First-principles data

Within AM05, L12 NiAu$_3$ in Pm$\bar{3}$m is found to have a computed E$_{gap}$ of 0.00 eV.
Within r2SCAN, orthorhombic Ti$_2$N$_2$ClBr in Pmm2 is found to have a computed E$_{gap}$ of 0.95 eV.
Within AM05, rhombohedral ordered Hf$_{0.5}$Zr$_{0.5}$O$_2$ in R$\bar{3}$m (in the unit cell of HfVO$_4$) is found to have a computed E$_{gap}$ of 3.66 eV.
rhombohedral GeSi$_6$C$_7$ in R3m was studied in B3LYP, where its computed E$_{gap}$ equals 3.25 eV.
Within HSE06@PBE, monoclinic BeZnSTe in Cm (+1.6% equibiaxial strain in (001), other strain components zero) is found to have a computed E$_{gap}$ of 2.63 eV.
monoclinic Gd$_2$O$_3$ in C2/m was studied in PBE, where its computed E$_{gap}$ equals 2.94 eV. In experiments on Gd2O3 (Ia-3), the band gap is 5.4 eV (at an unstated temperature).
Within PBEsol, monoclinic ZrGeSi$_2$O$_8$ in C2 is found to have a computed E$_{gap}$ of 4.45 eV.
Within r2SCAN, orthorhombic ordered TiSi$_{0.5}$Ge$_{0.5}$ in Pmmm (applied [001]–[010] shear of +2.25%) is found to have a computed E$_{gap}$ of 0.00 eV.
tetragonal Ca$_2$FeNbO$_6$ in P4/mmm was studied in r2SCAN, where its computed E$_{gap}$ equals 0.00 eV.
Within PBEsol, orthorhombic NbW$_2$MoSi$_8$ in Cmmm ((100) plane strained biaxially by -1.5%) is found to have a computed E$_{gap}$ of 0.00 eV.
cubic AgCu$_2$Sn in F$\bar{4}$3m was studied in PW91, where its computed E$_{gap}$ equals 0.00 eV.
monoclinic Mg$_2$CdZnO$_4$ in Pm ((001) plane strained biaxially by +1%) was studied in PBE0@PBE, where its computed E$_{gap}$ equals 3.50 eV.
Within HSE06, hexagonal TiO$_2$ in P6$_3$/mmc is found to have a computed E$_{gap}$ of 4.88 eV. As measured, TiO2 (anatase, I41/amd) has a band gap of 3.2 eV.
Within r2SCAN, monoclinic HfPdSe$_4$ in P2/m ((100) plane strained biaxially by +3%) is found to have a computed E$_{gap}$ of 0.00 eV.
Within LDA, InGa2Sb3 in P3m1 (at 1.5 GPa) is found to have a computed E$_{gap}$ of 0.00 eV.
Within HSE06@PBE, rhombohedral MgZn$_5$O$_6$ in R3 ((0001) plane strained biaxially by +1%) is found to have a computed E$_{gap}$ of 2.83 eV.
Within PBE+D3(BJ), Re4Se5Te3 in P3m1 is found to have a computed E$_{gap}$ of 0.00 eV.
tetragonal AgO$_4$I in I$\bar{4}$2m ((001) plane strained biaxially by +0.8%) was studied in HSE06@PBE, where its computed E$_{gap}$ equals 1.74 eV. In experiments on unstrained AgO4I (I41/a), the band gap is 1.69 eV (direct).
Within HSE06@PBE, trigonal SnPtS$_4$ in P3m1 is found to have a computed E$_{gap}$ of 1.15 eV.
Within PW91, W6AlSiC4 in P-6m2 is found to have a computed E$_{gap}$ of 0.00 eV.
monoclinic Li$_2$AgF$_3$ in C2/m was studied in PBEsol, where its computed E$_{gap}$ equals 1.95 eV.
Within revPBE, orthorhombic RuCo$_2$Si$_6$ in Immm is found to have a computed E$_{gap}$ of 0.00 eV.
Within PBE, rhombohedral Li$_2$TaNbO$_6$ in R$\bar{3}$ (+3% axial strain along [11$\bar{2}$0] at fixed cross-section) is found to have a computed E$_{gap}$ of 2.68 eV.
hexagonal HfN in P6$_3$/mmc (+3.6% axial strain along [0001] at fixed cross-section) was studied in r2SCAN, where its computed E$_{gap}$ equals 0.00 eV. When unstrained HfN (Fm-3m) is measured, the band gap is 0 eV (a metal, no gap).